At the DFT (LDA) level, defect chalcopyrite CdIn2Te4 in I-4 shows a D_calc of 6.155 g/cm³, an avg. NN distance rNN of 2.772 angstrom, a lattice constant a of 6.130 angstrom, a c of 12.24 angstrom and an avg. NN distance at the Cd site (4 neighbors) of 2.777 angstrom. Measurements on CdIn2Te4 (I-4) find a density of 5.9 g/cm³ (defect chalcopyrite) and a = 6.205, c = 12.401 Å (X-ray diffraction).
At the DFT-PBEsol level, Sr₆N₂PSb in P4/mmm shows a D_calc of 4.478 g/cm³, an avg. NN distance rNN of 2.739 angstrom, a lattice constant a of 5.079 angstrom, a c of 10.15 angstrom and an avg. NN distance at the Sr site (2 neighbors) of 2.539 angstrom.
According to DFT-PBE, MnNi₆Al in P4/mmm has a D_calc of 7.958 g/cm³, an avg. NN distance rNN of 2.517 angstrom, a lattice constant a of 5.041 angstrom, a c of 3.565 angstrom and an avg. NN distance at the Mn site (12 neighbors) of 2.519 angstrom.
At the r2SCAN+D3(BJ) level, InB5N5P in P3m1 shows a D_calc of 3.539 g/cm³, an avg. NN distance rNN of 1.685 angstrom, a lattice constant a of 2.606 angstrom, a c of 21.52 angstrom and an avg. NN distance at the In site (3 neighbors) of 2.181 angstrom.
At the DFT-PBEsol level, NaBiTi₂O₆ in R3 shows a D_calc of 6.052 g/cm³, an avg. NN distance rNN of 1.970 angstrom, a lattice constant a of 5.449 angstrom, a c of 13.56 angstrom and a shortest interatomic distance involving Bi of 2.321 angstrom. Experiment gives Na0.5Bi0.5TiO3 (alloy, rhombohedral perovskite, R3c) a density of 6.01 g/cm³ (ceramic, X-ray density, powder XRD Rietveld).
According to DFT (r2SCAN), WMoN2 in P63/mmc has a D_calc of 12.62 g/cm³ and an avg. NN distance rNN of 2.161 angstrom.
At the DFT (r2SCAN) level, GaPO₄ in I4̄ shows a D_calc of 3.049 g/cm³, an avg. NN distance rNN of 1.580 angstrom, a lattice constant a of 4.914 angstrom, a c of 7.431 angstrom and an avg. NN distance at the Ga site (4 neighbors) of 1.826 angstrom. In the lab, GaPO4 (trigonal, P3121) shows a density of 3.567 g/cm³.
At the DFT-PBEsol level, InScAl₂N₄ in R3̄m shows a D_calc of 5.549 g/cm³, an avg. NN distance rNN of 2.124 angstrom, a lattice constant a of 3.054 angstrom, a c of 29.99 angstrom and an avg. NN distance at the In site (6 neighbors) of 2.283 angstrom.
According to DFT-PBEsol, BiSc2GaN4 in C2/m has a D_calc of 7.213 g/cm³, an avg. NN distance rNN of 2.195 angstrom, a lattice constant a of 10.79 angstrom, a unit-cell edge length b of 3.200 angstrom, a c of 5.732 angstrom and a β angle of the conventional unit cell of 98.78 deg.
At the DFT-PBEsol level, Pr₂NiTiO₆ in Fm3̄m shows a D_calc of 7.147 g/cm³, an avg. NN distance rNN of 2.069 angstrom, a lattice constant a of 7.664 angstrom and an avg. NN distance at the Ni site (6 neighbors) of 1.925 angstrom.
At the rVV10 level, SnReS₂Se₂ in Cm shows a D_calc of 6.217 g/cm³, an avg. NN distance rNN of 2.489 angstrom, a lattice constant a of 12.97 angstrom, a unit-cell edge length b of 3.688 angstrom, a c of 6.811 angstrom and a β angle of the conventional unit cell of 120.2 deg.
At the DFT-PBE level, SiC in P63/mmc (at 10 GPa) shows a D_calc of 4.048 g/cm³, an avg. NN distance rNN of 2.019 angstrom and a shortest interatomic distance involving Si of 2.019 angstrom. As measured, SiC (hexagonal, P63mc) at ambient pressure has a density of 3.21 g/cm³ (293 K).
At the DFT (r2SCAN) level, perovskite-type RbNbO₃ in Amm2 shows a D_calc of 5.455 g/cm³, an avg. NN distance rNN of 2.077 angstrom, a lattice constant a of 3.985 angstrom, a unit-cell edge length b of 5.861 angstrom, a c of 5.901 angstrom and an avg. NN distance at the Rb site (12 neighbors) of 2.903 angstrom. When it is measured, a = 3.994, b = 5.822, c = 5.865 Å (orthorhombic perovskite, single crystal, 293 K, single-crystal XRD, on the paper's own axes).
At the DFT-PBE level, Mg₄CuO₅ in I4/m shows a D_calc of 4.148 g/cm³, an avg. NN distance rNN of 2.108 angstrom, a lattice constant a of 6.747 angstrom, a c of 4.235 angstrom and an avg. NN distance at the Cu site (6 neighbors) of 2.152 angstrom.
According to DFT-PBE, PbTi₂SnO₆ in R32 has a D_calc of 6.947 g/cm³, an avg. NN distance rNN of 2.109 angstrom, a lattice constant a of 5.601 angstrom, a c of 13.66 angstrom and an avg. NN distance at the Sn site (3 neighbors) of 2.575 angstrom.
At the DFT-PBE level, Ga₃AlPBi₃ in Cm shows a D_calc of 6.213 g/cm³, an avg. NN distance rNN of 2.588 angstrom, a lattice constant a of 14.53 angstrom, a unit-cell edge length b of 4.390 angstrom, a c of 7.611 angstrom and a β angle of the conventional unit cell of 100.0 deg.
At the DFT (r2SCAN) level, LiNO₃ in R3m shows a D_calc of 2.089 g/cm³, an avg. NN distance rNN of 1.406 angstrom, a lattice constant a of 4.944 angstrom, a c of 7.767 angstrom and an avg. NN distance at the Li site (9 neighbors) of 2.558 angstrom. Experiment gives LiNO3 (R-3c) a density of 2.38 g/cm³ (298 K).
At the DFT-PBE level, TiMoN in Imma shows a D_calc of 7.196 g/cm³ and an avg. NN distance rNN of 2.044 angstrom.
At the DFT-PBE level, SnSi₂Se₆ in C2 shows a D_calc of 4.144 g/cm³, an avg. NN distance rNN of 2.341 angstrom, a lattice constant a of 11.66 angstrom, a unit-cell edge length b of 6.031 angstrom, a c of 7.402 angstrom and a β angle of the conventional unit cell of 92.75 deg.
At the r2SCAN+D3(BJ) level, BaO in P4/nmm shows a D_calc of 6.388 g/cm³, an avg. NN distance rNN of 2.579 angstrom, a lattice constant a of 4.650 angstrom, a c of 3.687 angstrom and an avg. NN distance at the Ba site (4 neighbors) of 2.579 angstrom. When BaO (rock salt, Fm-3m) is measured, the density is 6.001 g/cm³ (296 K, X-ray density).
According to DFT-PBEsol, Pb₂HfRuO₆ in I4/m has a D_calc of 10.20 g/cm³, an avg. NN distance rNN of 2.117 angstrom, a lattice constant a of 5.644 angstrom, a c of 8.071 angstrom and an avg. NN distance at the Pb site (12 neighbors) of 2.838 angstrom.
According to DFT (r2SCAN), Pb3ZrRu2O9 in Cmmm has a D_calc of 8.992 g/cm³, an avg. NN distance rNN of 2.127 angstrom, a lattice constant a of 5.682 angstrom, a unit-cell edge length b of 17.02 angstrom, a c of 4.044 angstrom and an avg. NN distance at the Ru site (6 neighbors) of 1.988 angstrom.
According to DFT-PBE, Ag3In in Cmmm has a D_calc of 9.215 g/cm³, an avg. NN distance rNN of 2.880 angstrom, a lattice constant a of 3.208 angstrom, a unit-cell edge length b of 5.053 angstrom, a c of 9.747 angstrom and a shortest interatomic distance involving Ag of 2.843 angstrom.
According to DFT (r2SCAN), Cs₂SnI₆ in Fm3̄m has a D_calc of 4.586 g/cm³, an avg. NN distance rNN of 3.174 angstrom, a lattice constant a of 11.84 angstrom and a mean first-shell distance ⟨R⟩ for the I site of 2.885 angstrom. As measured, Cs2SnI6 (Fm-3m) has a = 11.628 Å (293 K, diffraction).